Calculated properties

DFT-PBE run on TaBiPb₂O₆ (Pmm2) (remark: doubtful: it includes the strain energy of another functional's geometry) finished: formation energy = -1.7 eV per atom
DFT-PBEsol run on ordered W₀.₅Mo₀.₅O₃ (P4mm) finished: formation energy = -2.1 eV per atom
DFT-PBEsol run on BiSb₃SeTe₅ (Imm2), (001) in-plane biaxial strain of +0.75% finished: lattice constant a = 4.399 Å, lattice constant b = 6.294 Å, lattice constant c = 21.97 Å, density = 7.050 g/cm³, mean distance to the nearest neighbour = 3.054 Å, shortest distance from Bi to its first shell of neighbours = 3.120 Å
DFT (LDA) run on PdGeAs (F-43m) finished: lowest optical phonon at the zone centre (negative if imaginary) = 136.0 cm⁻¹
DFT-PBEsol run on Nb₂HfCN₂ (P3m1), +2% biaxial (11-20) strain at constant perpendicular cell length finished: density of states within about 0.2 eV of the Fermi level = 0.436 states/eV per atom, energy relative to the unstrained cell = 18.52 meV/atom, mean in-plane stress, positive in tension = 13.03 GPa
RPBE+D3 run on GaSe (Fm-3m) finished: formation energy = -0.4 eV per atom; vs experiment: GaSe (phase not stated): formation enthalpy -38.5 kcal/mol (298 K)
vdW-DF-C09 run on WRuO₅ (P4/mmm) (remark: doubtful: it includes the strain energy of another functional's geometry) finished: energy relative to the I4mm order = 1.073 meV/atom
TPSS run on rutile HfO2 (P42/mnm) (remark: doubtful: it includes the strain energy of another functional's geometry) finished: energy relative to the Pca21 structure = 31.76 meV/atom
WC run on WMoP2I2 (P-6m2) (remark: doubtful: it includes the strain energy of another functional's geometry) finished: formation energy = 0.1 eV per atom
DFT-r2SCAN run on ZrCo2 (Fd-3m) (remark: without LO-TO splitting) finished: highest zone-center phonon = 305 cm⁻¹
DFT-PBEsol run on tetragonal InLiO₂ finished: lowest optical phonon at the zone centre (negative if imaginary) = 125.7 cm⁻¹, mean electronic relative permittivity = 4.411, long-wavelength refractive index (mean over directions) = 2.100, birefringence (extraordinary less ordinary index) = -0.011
DFT-HSE06 run on ordered In₀.₅Al₀.₅P (P-4m2) finished: theoretical smallest direct gap = 2.409 eV; vs experiment: In0.5Al0.5P (alloy, F-43m): smallest direct gap 2.69 eV (film, 5 K)
DFT-PBEsol run on InAl2N3 (Cmc21), +1.5% uniaxial strain along [001] finished: energy relative to the unstrained cell = 1.877 meV/atom, uniaxial stress, positive in tension = 3.550 GPa
DFT-PBE run on α-Zn₃P₂ (P4₂/nmc), +1.6% [100] uniaxial strain, lateral dimensions fixed finished: energy relative to the unstrained cell = 1.464 meV/atom, uniaxial stress, positive in tension = 1.879 GPa
DFT-PBE run on BiInO2S (I4mm) finished: density = 7.473 g/cm³, mean distance to the nearest neighbour = 2.412 Å, lattice constant a = 3.778 Å, lattice constant c = 12.07 Å, mean distance from the S site to its 21 nearest neighbours = 3.495 Å
GLLB-SC run on InAlN2 (P3m1), +0.75% uniaxial strain along [1-100] finished: theoretical band gap = 2.1 eV; vs experiment: Al0.5In0.5N (alloy, wurtzite, P63mc): optical gap 2.56 eV (film, sputtered on sapphire, degenerate n-type 10^20-10^21 cm-3, Burstein-Moss shifted)